formula  space group  measured  method  volume [Å³/atom]
Nb2AlC MAX phase  P63/mmc  -  SevenNet-0 (machine-learned potential)  14.8
germanium-I  -  volume 22.63 Å³/atom (298 K, diffraction)  revTPSS  23.2
VNbO₄  F222  -  PBEsol  11.9
Sc₂TaNbO₈  Immm  -  PBEsol  11.8
KNaSbNbO₆  F4̄3m  -  RPBE  13.2
Sn₃Si₄Ge  Cm  -  SCAN  25.5
Al₆SbP₂As₃  Cm  -  PBE  23.6
CaB₂C₂  I4/mcm  -  SevenNet-0 (machine-learned potential)  10.7
In₃Al₃Sb₅P  Cm  -  PET-OMat-S+D3(BJ) (machine-learned potential)  30.2
Ga₂SeS  P6₃mc  -  PBE+D3(BJ)  23.0
TiNiGe₂  Pmn2₁  -  r2SCAN  14.7
C14 HfAl₂  P6₃/mmc  -  PET-MAD-S 1.6 (machine-learned potential)  17.0